Calculated properties

MACE-MPA-0+D3(BJ) (machine-learned potential) run on Ca3 La1 O9 Y3 (#146) finished: Voigt–Reuss–Hill shear modulus = 40.21 GPa, VRH-averaged elastic modulus E = 106.9 GPa, elastic tensor component C11 = 184.7 GPa, elastic tensor component C12 = 88.05 GPa, elastic tensor component C13 = 49.07 GPa, elastic tensor component C33 = 199.3 GPa
HSE12+SOC run on Cd2 H8 Pd1 Pt1 (#12), constrained to the Ca2PdPtH8 lattice finished: computed band gap = 2.43 eV
PBEsol run on Ba1 Pt1 Sn3 (#107), constrained to the BaPtGe3 lattice finished: ρab (phonon-limited, 300 K) = 14.28 μΩ-cm, phonon resistivity ρph parallel to c at T = 300 K = 19.69 μΩ-cm, e-ph coupling constant = 0.314, mean free path le of conduction electrons at 300 K = 12.19 nm
vdW-DF2 run on Au5 V1 (#10), biaxially strained by +1.5% in the (001) plane finished: DOS within ~0.4 eV of EF = 0.664 states/eV per atom, maximum site-projected spin moment = 2.318 Bohr magnetons
PET-OMAD-S (machine-learned potential) run on Hf1 In1 Ir1 Mg1 (#216) finished: bulk modulus K = 142 GPa
r2SCAN+SOC run on Al4 Ba1 Zn3 (#123), constrained to the CaZn3Al4 lattice finished: DOS within ~0.2 eV of EF = 0.274 states/eV per atom
MS-PBEl run on Al1 B8 Hf2 Ta1 (#191) finished: computed band gap = 0.00 eV
PBEsol run on B19 WIr, biaxially strained by -0.75% in the (010) plane (remark: without LO-TO splitting) finished: highest phonon wavenumber at q = 0 (without LO–TO splitting) = 196 cm^-1
rVV10 run on Se6 Sn1 Ta1 Ti1 (#156), biaxially strained by +1% in the (10-10) plane finished: DOS within ~0.2 eV of EF = 0.388 states/eV per atom, E_strain = 1.194 meV/atom, ⟨σ∥⟩ (tension positive) = 0.765 GPa
SOGGA run on Hg2 O1 Te1 (#8) finished: DOS within ~0.4 eV of EF = 0.130 states/eV per atom
HSE06 run on Ge1 Li2 Se4 Zn1 (#121) finished: computed band gap = 2.28 eV; vs lab value: Ge1 Li2 Se4 Zn1 (Pc): band gap 2.5 eV (powder, diffuse reflectance)
PET-MAD-S 1.6 (machine-learned potential) run on Ba2 O6 Sn1 Zr1 (#87) finished: volume = 14.5 Å^3/atom
PET-OMat-S (machine-learned potential) run on N6 Ta3 Ti1 V2 (#155) finished: elastic tensor component C44 = 122.7 GPa, Hill-averaged Poisson ratio = 0.299, polycrystalline P-wave velocity = 6.974 km/s, transverse sound velocity vt of the polycrystalline aggregate = 3.736 km/s, Debye temperature ΘD from the average sound velocity = 579.0 K
r²SCAN run on B4 Co4 Mn1 Ni3 (#38) finished: average distance from Mn to its 15 nearest neighbors = 2.484 Å
HSE06 run on Mg1 Mn3 O1 Te3 (#5) finished: maximum site-projected spin moment = 4.421 Bohr magnetons
HSE06 run on Mo1 Ni1 (#123) finished: computed band gap = 0.00 eV
rev-vdW-DF2 run on Au5 Hf1 (#189) finished: computed band gap = 0.00 eV
PET-OMAD-S (machine-learned potential) run on Al1 Cu1 Ta2 (#139) finished: Voigt–Reuss–Hill shear modulus = 70.91 GPa, VRH-averaged elastic modulus E = 185.9 GPa, elastic tensor component C11 = 212.5 GPa, elastic tensor component C12 = 173.6 GPa, elastic tensor component C13 = 118.4 GPa, elastic tensor component C33 = 234.8 GPa
PBEsol run on Ag1 Au1 S4 (#13) finished: E_f = -0.06 eV atom⁻¹
r²SCAN run on Sr2Cu2InSi (P4mm), on the lattice of Sr2Ir2InSi finished: product of resistivity and electron mean free path along the c direction = 57.59 10⁻¹⁶ Ω m²
r²SCAN run on Sr2SeTe (R3m) finished: volume = 34.5 Å^3/atom
HSE06 run on Rb4 Se1 Te1 (#166) (remark: without LO-TO splitting) finished: highest phonon wavenumber at q = 0 (without LO–TO splitting) = 101 cm^-1
GFN1-xTB (tight binding) run on In2Ga4AlP7 (Imm2), +1% uniaxial strain along [100] finished: E_strain = 0.648 meV/atom, axial stress under uniaxial loading (tensile positive) = 0.900 GPa
PBEsol run on Mg6 S1 Se5 (#189) finished: direction-averaged hole mass mh (harmonic mean) = 0.431 mₑ, Voigt–Reuss–Hill shear modulus = 36.53 GPa, VRH-averaged elastic modulus E = 92.54 GPa, highest phonon frequency at q = 0 for the cell used in the calculation = 375.4 cm^-1, alloy formation enthalpy from the P63/mmc parent compounds MgSe and MgS = 5.799 meV/atom, Hill-averaged Poisson ratio = 0.267